Calculated properties

crystal, space group, system, experimental value, functional, cell volume per atom [Å^3/atom]
TaIrCuAl, F-43m, -, -, SCAN, 14.2
BaLaAgS3, Cmcm, -, -, vdW-DF-C09, 25.3
scheelite CaWO4, -, +2% uniaxial strain along [001], unstrained CaWO4 (I41/a): volume = 13.03 Å³/atom (diffraction), PBEsol, 12.9
RbLi2F3, Immm, -, -, PBEsol, 12.2
NbNi6Al, P-6m2, -, -, r2SCAN, 11.5
AgCuSb, F-43m, -1.5% biaxial strain in the (001) plane, -, PBEsol, 18.8
LT-TiPtGe, -, at 15 GPa, -, OFR2, 16.1
InGaSb2, P-4m2, 3 + 3 superlattice, -, r2SCAN, 31.9
Al4N3As, P3m1, at 3 GPa, -, PET-OMAD-S (machine-learned potential), 12.7
SeP2O6F2, P-3, -, -, r2SCAN+D3(BJ), 12.9
wurtzite BeO, P63mc, -, volume = 6.90 Å³/atom (diffraction), r2SCAN+D3(BJ), 6.8
Pt2Au3, R-3m, -, -, HSE06, 16.4
InGa3As4, P-4m2, -, -, MS2, 24.0
AgAlS2, P3m1, -, volume = 18.14 Å³/atom (diffraction), WC, 18.0
Ge2Sn5C, Pmm2, -, -, SOGGA, 25.8
Ga2PAs, P3m1, -, -, LDA, 20.9
NiPdSi4, P4/mmm, -, -, LDA, 14.3
MgHfCoGa, F-43m, -, -, vdW-DF2, 17.0
InGaN2, P-4m2, +2% biaxial strain in the (100) plane, -, PBEsol, 13.7
K2PI5, I4mm, -, -, SevenNet-l3i5 (machine-learned potential), 44.1
L12 Pt3Pd, -, -, -, EAM (force field), 14.9
BaAu3Si, R3m, -, -, r2SCAN, 23.3
ZrScInAl, I4/mmm, -, -, r2SCAN, 20.6
Ni2AuSn, Fm-3m, -, -, MACE-MPA-0 (machine-learned potential), 14.8
KTaO3, R-3, -, "KTaO3 (Pm-3m): volume = 12.69 Å³/atom (298 K, diffraction)", r2SCAN, 15.2
K3Mg2BiO6, C2/m, -, -, HSE06, 13.6
TiMoReS6, Cm, at 1.5 GPa, -, HSE06+D3(BJ), 16.3
Nb4VC2N3, P-6m2, -, -, HSE06, 10.5
PdAgO2, P63/mmc, -, -, PBEsol, 13.2
NaLi3TiS4, P-43m, -, -, LAK, 23.1
Mg3Ir2RhSn3, P-62m, -, -, PBEsol, 17.7
TiNiGe, Pnma, +1.5% biaxial strain in the (001) plane, -, HISS, 13.7